Calculated properties

tetragonal HfZrO₄ (space group #115), -2% equibiaxial strain in (001) by DFT-r2SCAN => volume 10.8 Å3/atom
InTaO4 (space group Cmmm), -1% biaxial strain in the (100) plane by PET-MAD-S 1.6 (machine-learned potential) => volume 12.1 Å3/atom; vs experimental value: unstrained InTaO4 (P2/c): volume 11.98 Å³/atom (diffraction)
monoclinic CsLuC₂O₆ (space group #15), at p = 10 GPa by DFT-PBEsol => volume 12.0 Å3/atom
tetragonal Ca₃Cr₂O₆ (space group #139) by PBE+U => volume 12.8 Å3/atom
monoclinic Hf₃ZrC₂N₂ (space group #6) by DFT-PBEsol => volume 11.9 Å3/atom
C40 CrSi₂, at p = 1.5 GPa by rSCAN => volume 11.5 Å3/atom; vs experimental value: CrSi2 (P6422) at ambient pressure: volume 12.02 Å³/atom (diffraction)
rhombohedral Hf₂Zr₂NbN₅ (space group #160), -3% equibiaxial strain in (0001) by DFT-PBE => volume 11.3 Å3/atom
MgCdZnO3 (space group Cm), +1.5% biaxial strain in the (001) plane by DFT-PBEsol => volume 13.4 Å3/atom